## andreyivanovite (CrFeP), no spin
r2SCAN results
volume per atom: 10.7 Å³ per atom
experiment: CrFeP (Pnma): volume 11.55 Å³/atom (diffraction)